Simulation summary

ordered In0.5Ga0.5Se (#84) by M06-SX -> calculated direct band gap 2.659 eV, median photon energy of the optical transitions 5.482 eV
orthorhombic FeS2, -1.2% uniaxial strain along [010] by TPSS -> cell volume per atom 13.5 Å^3/atom [experiment: unstrained FeS2 (Pnnm): volume = 13.61 Å³/atom (diffraction)]
TlPtAsO6 (#149) by TM -> E_f -0.97 eV atom⁻¹
Li5PO5 (#12) by PBEsol -> E_f -2.09 eV atom⁻¹
AuSi2 (Pbca) by optB88-vdW (remark: doubtful: it includes the strain energy of another functional's geometry) -> E_f 0.19 eV atom⁻¹
CuPAsN (#24) by r2SCAN -> electronic density of states near the Fermi level (within about 0.2 eV) 0.041 states/eV per atom
Mg6AgGa2 (#189) by HISS -> cell volume per atom 20.0 Å^3/atom
Ga3Al2N3Sb2 (#8) by SevenNet-l3i5 (machine-learned potential) -> shear modulus (VRH average) 17.89 GPa, VRH Young's modulus 47.16 GPa, νH 0.318, polycrystalline P-wave velocity 3.617 km/s, aggregate shear-wave velocity VS 1.868 km/s, Debye temperature derived from elastic moduli 238.6 K
ordered ScP0.5As0.5 (#166) by OFR2 -> electronic density of states near the Fermi level (within about 0.2 eV) 0.123 states/eV per atom
SnVF5 (#71), spins ferromagnetic by GAM -> net spin moment 0.29 μB per atom
orthorhombic AgCNS (Pnnm) by r2SCAN -> E_onset (α = 10 μm⁻¹) 3.853 eV, spectral reflectance at 589 nm 13.48 %, optical constant n at 589 nm 2.160, optical extinction coefficient at a wavelength of 589 nm 0.000, optical constant n at 193 nm 1.669, optical extinction coefficient at a wavelength of 193 nm 0.973
SeBr3 (Cm), at 3 GPa by HSE06+D3 -> cell volume per atom 27.4 Å^3/atom
ordered Ba2Sr0.5Ca0.5NBi (#65) by HSE12 -> calculated direct band gap 0.459 eV
CH3F (#14) by HSE06+D3 (remark: doubtful) -> directionally averaged hole effective mass (harmonic mean) 2.895 m_0
SrAuTeF (#129) by PBEsol -> me* 0.17 m_0
ordered Hf0.5Zr0.5SiC2 (#156), +4.5% biaxial strain in the (0001) plane by PBEsol -> median photon energy of the optical transitions 3.902 eV, strain energy Es 47.17 meV per atom, mean in-plane stress σ∥ (positive = tensile) 12.03 GPa